Compound & Symmetry & Case & Method & Remark & Result & observed \\
\hline
calcium ruthenium trioxide & P6$_3$/mmc, #194 & - & DFT (r2SCAN) & - & density 5.281 g/cm³; mean distance to the nearest neighbour 2.065 Å; lattice constant a 5.510 Å; lattice constant c 13.57 Å; mean distance from the Ca site to its 12 nearest neighbours 2.768 Å & - \\
orthorhombic silicon disulfide & Ibam, #72 & -3% biaxial strain in the (010) plane & RS-DDH & - & calculated smallest direct gap 5.192 eV & - \\
CI4 & I-42m & +0.8% uniaxial strain along [110] & PET-MAD-S 1.6+D3(BJ) (machine-learned potential) & - & volume 36.8 Å³ per atom & - \\
V$_2$TiSi$_2$C$_5$ & P3m1, #156 & +1% biaxial strain in the (0001) plane, other dimensions held & DFT (r2SCAN) & - & mean distance to the nearest neighbour 1.925 Å; shortest distance from C to its first shell of neighbours 1.865 Å; longest distance from C to its first shell of neighbours 2.108 Å & - \\
PbCa$_2$CuSi$_2$O$_8$ & P-3m1, #164 & - & revTPSS & - & formation energy -2.31 eV per atom & - \\
Fe$_2$ZrSi$_2$ & I4/mmm, #139 & - & PET-OMat-S (machine-learned potential) & - & formation energy -0.66 eV per atom & - \\
Te3As4 & R-3m & +1.5% uniaxial strain along [0001] & rev-vdW-DF2 & doubtful: the k-mesh, or the interpolation on it, may be too coarse & density of states within about 0.4 eV of the Fermi level 0.214 states/eV per atom & - \\
neptunium nitride & P6$_3$mc, #186 & - & DFT (PBEsol) & doubtful & bulk modulus 140 GPa & - \\
TmInTe$_2$ & R-3m, #166 & - & hybrid DFT (HSE06) & - & magnetic moment 0.33 μB per atom & - \\
NiAs-type aluminum arsenide & - & -2% biaxial strain in the (0001) plane & DFT (LDA) & - & density of states within about 0.2 eV of the Fermi level 0.228 states/eV per atom; mean Fermi velocity 6.169 10⁵ m/s; mean in-plane stress, positive in tension -3.540 GPa & - \\
titanium trisulfide & P2$_1$/m, #11 & +4.5% shear strain between [010] and [001] & HSE06+D3 & - & electron effective mass 0.72 electron masses & - \\
Ni$_2$AlB$_2$ & Cmmm, #65 & - & DFT (PBEsol) & - & lowest optical phonon at the zone centre (negative if imaginary) 146.3 cm⁻¹ & - \\
KTaSe$_2$ & P6$_3$/mmc, #194 & - & SG4 & - & hole mass (harmonic mean over directions) 0.530 m_e; shear modulus (Hill average) 43.26 GPa; Young's modulus (Hill average) 106.7 GPa; elastic constant C11 126.2 GPa; elastic constant C12 39.26 GPa & - \\
rubidium ferrate & Cmcm, #63 & spins alternating (001) planes & PBEsol+U & - & magnetic moment 0.00 μB per atom & - \\
Al$_6$N$_5$As & R3, #146 & - & DFT (PBEsol) & - & elastic constant C33 288.9 GPa; elastic constant C44 77.37 GPa; Poisson's ratio (Hill average) 0.268; Vickers hardness (empirical estimate) 13.31 GPa; longitudinal speed of sound in a polycrystal 8.876 km/s; transverse speed of sound in a polycrystal 4.994 km/s & - \\
HfSn$_2$S$_5$Se & Cm, #8 & at 0.5 GPa & rev-vdW-DF2 & doubtful & hole mass (harmonic mean over directions) 0.403 m_e & - \\
TiTaCo$_3$Ir & R3m, #160 & - & r²SCAN+rVV10 & - & density of states within about 0.2 eV of the Fermi level 0.905 states/eV per atom; spin polarisation near the Fermi level -24.13 %; largest spin moment on one atom 1.590 μB & - \\
Ta$_3$Nb$_2$Rh & P4/mmm, #123 & +1.5% biaxial strain in the (001) plane & optB88-vdW & - & density of states within about 0.2 eV of the Fermi level 0.822 states/eV per atom & - \\
Pd6In2BiSb & P-6m2 & - & MACE-MPA-0 (machine-learned potential) & - & formation energy -0.34 eV per atom & - \\
VAu$_2$ & Cmcm, #63 & -1.5% biaxial strain in the (001) plane & hybrid DFT (HSE06) & - & calculated band gap 0.00 eV & - \\
PbZnS$_2$ & P4/mmm, #123 & - & PBEsol+D3(BJ) & - & density of states within about 0.2 eV of the Fermi level 0.192 states/eV per atom; mean Fermi velocity 7.385 10⁵ m/s & - \\
LuMnRuGe$_2$ & I-4m2, #119 & - & PBEsol+DMFT & - & largest lasting moment of a d shell in the paramagnet 2.705 μB; largest instantaneous moment of a d shell 3.053 μB & - \\
L10 NiPt & - & +4.5% shear strain between [001] and [100] & r²SCAN+rVV10 & - & magnetic moment 0.63 μB per atom & unstrained Ni0.5Pt0.5 (alloy, Fm-3m): saturation moment per atom = 0.22 μB (average moment per atom) \\
Pd$_2$SiGe$_2$ & R3m, #160 & - & TASK & - & density of states within about 0.2 eV of the Fermi level 0.281 states/eV per atom & - \\